Calculated properties

- face-centered cubic elemental potassium: PET-OMAD-S (machine-learned potential) G_VRH 1.10 GPa, Young's modulus (Voigt–Reuss–Hill average) 2.95 GPa, elastic stiffness coefficient c11 3.61 GPa, elastic stiffness coefficient c12 2.99 GPa, elastic stiffness coefficient c44 2.38 GPa, Poisson's ratio from the Hill-averaged bulk and shear moduli 0.346; vs measured: K (bcc, Im-3m): Young's modulus 3.6 GPa; K (phase not stated): shear modulus 1.3 GPa (90 K, low reliability), Poisson's ratio 0.35 (83 K)
- cubic ruthenium diselenide (space group #205), P = 6 GPa: PBEsol G_VRH 110.0 GPa, Young's modulus (Voigt–Reuss–Hill average) 276.6 GPa, elastic stiffness coefficient c11 390.4 GPa, elastic stiffness coefficient c12 90.09 GPa, elastic stiffness coefficient c44 89.15 GPa, Poisson's ratio from the Hill-averaged bulk and shear moduli 0.258
- calcite CaCO3 (space group R-3c): PBEsol G_VRH 32.59 GPa, Young's modulus (Voigt–Reuss–Hill average) 86.24 GPa, elastic stiffness coefficient c11 156.8 GPa, elastic stiffness coefficient c12 64.80 GPa, elastic stiffness coefficient c13 59.79 GPa, elastic stiffness coefficient c33 85.89 GPa; vs measured: shear modulus 32 GPa (295 K, Voigt-Reuss-Hill average of measured elastic constants), Young's modulus 88.3 GPa (polycrystal, compacted powder, extrapolated to zero porosity, four-point beam bending), C11 144 GPa (single crystal, at 273 or 293 K), C12 53.9 GPa (calcite), C13 51.1 GPa (calcite), C33 79.6 GPa (calcite, single crystal)
- tetragonal CdZnSe2 (space group #115), under uniaxial strain of -3% in the [001] direction: PBEsol G_VRH 20.20 GPa, Young's modulus (Voigt–Reuss–Hill average) 54.52 GPa, elastic stiffness coefficient c11 92.96 GPa, elastic stiffness coefficient c12 36.21 GPa, elastic stiffness coefficient c13 52.97 GPa
- cubic Ba3CdO4 (space group #221): PET-OMAD-S (machine-learned potential) G_VRH 41.49 GPa, Young's modulus (Voigt–Reuss–Hill average) 105.5 GPa, highest Gamma-point phonon wavenumber of the calculated cell 247.5 cm-1, Poisson's ratio from the Hill-averaged bulk and shear moduli 0.271, longitudinal acoustic velocity (polycrystalline average) 4.560 km/s, shear sound speed (polycrystalline) 2.556 km/s
- CaCl2 (space group Fm-3m): revPBE+D3 G_VRH 13.79 GPa, Young's modulus (Voigt–Reuss–Hill average) 37.20 GPa, elastic stiffness coefficient c11 93.66 GPa, elastic stiffness coefficient c12 14.71 GPa, elastic stiffness coefficient c44 5.55 GPa
- tetragonal Si2GeSn (space group #115), -1.5% isotropic strain within the (001) plane: PBEsol G_VRH 46.27 GPa, Young's modulus (Voigt–Reuss–Hill average) 115.3 GPa, elastic stiffness coefficient c11 147.1 GPa, elastic stiffness coefficient c12 27.47 GPa, elastic stiffness coefficient c13 51.33 GPa, elastic stiffness coefficient c33 128.0 GPa
- tetragonal HfSiS (space group #129): PBEsol G_VRH 104.1 GPa, Young's modulus (Voigt–Reuss–Hill average) 253.3 GPa, elastic stiffness coefficient c11 278.0 GPa, elastic stiffness coefficient c12 87.93 GPa, elastic stiffness coefficient c13 86.89 GPa, elastic stiffness coefficient c33 262.6 GPa
- antiperovskite Ni3InN: PET-OMAD-S (machine-learned potential) G_VRH 68.69 GPa, Young's modulus (Voigt–Reuss–Hill average) 184.3 GPa, elastic stiffness coefficient c11 302.3 GPa, elastic stiffness coefficient c12 139.9 GPa, elastic stiffness coefficient c44 61.40 GPa, Poisson's ratio from the Hill-averaged bulk and shear moduli 0.342
- tetragonal TiTaW2 (space group #123): EAM (force field) G_VRH 100.8 GPa, Young's modulus (Voigt–Reuss–Hill average) 262.1 GPa, elastic stiffness coefficient c11 366.4 GPa, elastic stiffness coefficient c12 119.6 GPa, elastic stiffness coefficient c13 168.1 GPa, elastic stiffness coefficient c33 322.7 GPa
- tetragonal Ti2MoCN2 (space group #139): PET-MAD-S 1.6 (machine-learned potential) G_VRH 117.9 GPa, Young's modulus (Voigt–Reuss–Hill average) 309.1 GPa, elastic stiffness coefficient c11 459.5 GPa, elastic stiffness coefficient c12 282.4 GPa, elastic stiffness coefficient c13 112.0 GPa, elastic stiffness coefficient c33 535.7 GPa
- purple plague (gold dialuminide): PET-OMAD-S (machine-learned potential) G_VRH 36.29 GPa, Young's modulus (Voigt–Reuss–Hill average) 97.29 GPa, elastic stiffness coefficient c11 133.2 GPa, elastic stiffness coefficient c12 85.84 GPa, elastic stiffness coefficient c44 48.33 GPa, Poisson's ratio from the Hill-averaged bulk and shear moduli 0.340
- cubic CsRb3Br4 (space group #221): PBEsol G_VRH 6.51 GPa, Young's modulus (Voigt–Reuss–Hill average) 16.83 GPa, highest Gamma-point phonon wavenumber of the calculated cell 98.52 cm-1, ΔE_mix vs. Fm-3m RbBr and Fm-3m CsBr 7.614 meV atom⁻¹, Poisson's ratio from the Hill-averaged bulk and shear moduli 0.292, longitudinal acoustic velocity (polycrystalline average) 2.512 km/s
- cubic AlB3N4 (space group #215), sheared by +1.12% between the [110] and [001] axes: PBEsol G_VRH 243.8 GPa, Young's modulus (Voigt–Reuss–Hill average) 581.7 GPa, strain energy Es 0.806 meV atom⁻¹, shear stress component 3.315 GPa, Poisson's ratio from the Hill-averaged bulk and shear moduli 0.193
- MoTaW2 (space group P4/mmm): PET-OMAD-S (machine-learned potential) G_VRH 93.55 GPa, Young's modulus (Voigt–Reuss–Hill average) 250.4 GPa, elastic stiffness coefficient c11 378.9 GPa, elastic stiffness coefficient c12 206.0 GPa, elastic stiffness coefficient c13 188.8 GPa, elastic stiffness coefficient c33 396.0 GPa
- cubic dirubidium selenide: PBEsol G_VRH 7.03 GPa, Young's modulus (Voigt–Reuss–Hill average) 18.32 GPa, elastic stiffness coefficient c11 26.74 GPa, elastic stiffness coefficient c12 9.80 GPa, elastic stiffness coefficient c44 6.21 GPa
- zinc-blende cadmium monosulfide: PBE+D3(BJ) G_VRH 15.74 GPa, Young's modulus (Voigt–Reuss–Hill average) 43.36 GPa, elastic stiffness coefficient c11 70.17 GPa, elastic stiffness coefficient c12 53.46 GPa, elastic stiffness coefficient c44 24.01 GPa; vs measured: CdS (hexagonal, P63mc): shear modulus 15 GPa (polycrystal, 293 K), Young's modulus 42 GPa (293 K, polycrystal average from single-crystal data)
- tetragonal GaBP2 (space group #115): LDA G_VRH 83.62 GPa, Young's modulus (Voigt–Reuss–Hill average) 204.9 GPa, elastic stiffness coefficient c11 241.3 GPa, elastic stiffness coefficient c12 39.86 GPa, elastic stiffness coefficient c13 79.95 GPa, elastic stiffness coefficient c33 240.0 GPa
- scheelite-type lead tungsten oxide: PBEsol G_VRH 25.11 GPa, Young's modulus (Voigt–Reuss–Hill average) 67.74 GPa, elastic stiffness coefficient c11 114.8 GPa, elastic stiffness coefficient c12 72.45 GPa, elastic stiffness coefficient c13 52.75 GPa
- cubic Sr3MgO4 (space group #221): PBEsol+D3(BJ) G_VRH 71.72 GPa, Young's modulus (Voigt–Reuss–Hill average) 176.2 GPa, Poisson's ratio from the Hill-averaged bulk and shear moduli 0.228, longitudinal acoustic velocity (polycrystalline average) 6.513 km/s, shear sound speed (polycrystalline) 3.864 km/s, Debye temperature (elastic) 514.6 K
- LuNi2 Laves phase (space group #227): PET-OMAD-S (machine-learned potential) G_VRH 57.23 GPa, Young's modulus (Voigt–Reuss–Hill average) 150.2 GPa, elastic stiffness coefficient c11 192.1 GPa, elastic stiffness coefficient c12 103.8 GPa, elastic stiffness coefficient c44 68.09 GPa, Poisson's ratio from the Hill-averaged bulk and shear moduli 0.312
- cubic cadmium monoxide (space group #225): PBE G_VRH 45.84 GPa, Young's modulus (Voigt–Reuss–Hill average) 123.2 GPa, elastic stiffness coefficient c11 192.2 GPa, elastic stiffness coefficient c12 101.8 GPa, elastic stiffness coefficient c44 46.28 GPa, Poisson's ratio from the Hill-averaged bulk and shear moduli 0.344
- cubic Hf4CN3 (space group #221): PBEsol G_VRH 187.2 GPa, Young's modulus (Voigt–Reuss–Hill average) 460.6 GPa, highest Gamma-point phonon wavenumber of the calculated cell 586.4 cm-1, Poisson's ratio from the Hill-averaged bulk and shear moduli 0.230, longitudinal acoustic velocity (polycrystalline average) 6.218 km/s, shear sound speed (polycrystalline) 3.681 km/s
- orthorhombic Al3PSb2 (space group #44): PET-OMAD-S (machine-learned potential) G_VRH 31.29 GPa, Young's modulus (Voigt–Reuss–Hill average) 79.84 GPa, Poisson's ratio from the Hill-averaged bulk and shear moduli 0.276, empirically predicted hardness HV 4.725 GPa, longitudinal acoustic velocity (polycrystalline average) 5.150 km/s, shear sound speed (polycrystalline) 2.866 km/s